DFT results

formula  symmetry  case  functional  remark  result  measured
Tl2ReCl6  Fm-3m, No. 225  (111)-oriented surface, 22.5 Å thin film  HISS  not the ground state  net magnetic moment μ 0.33 Bohr magnetons per atom  -
half-Heusler LiZnAs  F-43m  (110) surface, 16.6 Å film  rev-vdW-DF2  -  calculated smallest valence-to-conduction band gap at the same k-point 0.624 eV  bulk LiZnAs (F-43m): band gap 1.51 eV (300 K, optical absorption edge)
ordered Cd0.2Zn0.8O  Imm2, No. 44  arsenic-for-oxygen substitution (next to 2 Cd and 2 Zn), 1/15 substitution  DFT (r2SCAN)  doubtful: two programs disagree under PBEsol  total spin moment per cell 1 μ_B; maximum atom-resolved spin moment 0.322 μ_B  -
rocksalt TaC  -  silver-for-tantalum substitution, 1/27 substitution  r²SCAN+SOC  -  average DOS within approximately ±0.4 eV of the Fermi level 0.274 states/eV per atom  -
Zr2N2O  C2/m, No. 12  -  vdW-DF2  -  calculated E_g 1.92 eV  -
ScZrN2  R-3m, No. 166  (11-20)-oriented surface, 6.4 Å thin film  DFT (PBEsol)  -  specific surface energy 3.03 J/m²  -
CaAuZn3  I4mm  (100) surface, 6.1 Å film  DFT (r2SCAN)  -  calculated E_g 0.00 eV  -
TiSi2  P3212, No. 153  chromium-for-silicon substitution, 1/18 substitution  DFT (r2SCAN)  -  a 4.703 Å; cell parameter along the c axis 6.574 Å; ⟨d_NN⟩ (dopant site, 10-fold coordination) 2.647 Å; volumetric strain based on volume per atom 0.007 %  -
In3N2As  P3m1, No. 156  -  DFT (PBEsol)  -  average DOS within approximately ±0.4 eV of the Fermi level 0.155 states/eV per atom  -
BaAgGa6  P4/mmm, No. 123  neutral vacant barium site, 32-atom host supercell, chemical potentials taken from the elemental phases  hybrid DFT (HSE06)  doubtful: it includes the strain energy of another functional's geometry  formation energy E_f 3.26 eV  -
MgCdS2  Pna21  (100) surface, 10.6 Å film  HSEsol  -  calculated smallest valence-to-conduction band gap at the same k-point 3.210 eV  -
Hf7CrZn4N4  Cm  -  DFT (PBEsol)  -  average DOS within approximately ±0.4 eV of the Fermi level 0.444 states/eV per atom; spin polarization around the Fermi energy 1.70 %; maximum atom-resolved spin moment 1.166 μ_B; mixing energy relative to Cr2ZnN and Hf2ZnN in the P63/mmc structure 20.59 meV/atom  -
Ir3Rh  Pm-3m  (111) surface, 13.2 Å film  DFT (LDA)  doubtful  average DOS within approximately ±0.2 eV of the Fermi level 1.163 states/eV per atom  -
TaVCdBr6  Cm, No. 8  -  rev-vdW-DF2  -  average volume per atom 24.9 Å³/atom  -
KLaTa2O6  Fm-3m, No. 225  -  MACE-MPA-0 (machine-learned potential)  -  shear modulus (VRH average) 66.16 GPa; modulus of elasticity (Hill average) 178.3 GPa; elastic stiffness coefficient c11 366.2 GPa; elastic stiffness coefficient c12 109.0 GPa; elastic stiffness coefficient c44 40.96 GPa; Poisson's ratio from the Hill-averaged bulk and shear moduli 0.347  -
Mg3Ga  P-6m2, No. 187  (11-20)-oriented surface, 4.8 Å thin film  DFT (r2SCAN)  -  average DOS within approximately ±0.2 eV of the Fermi level 0.379 states/eV per atom  -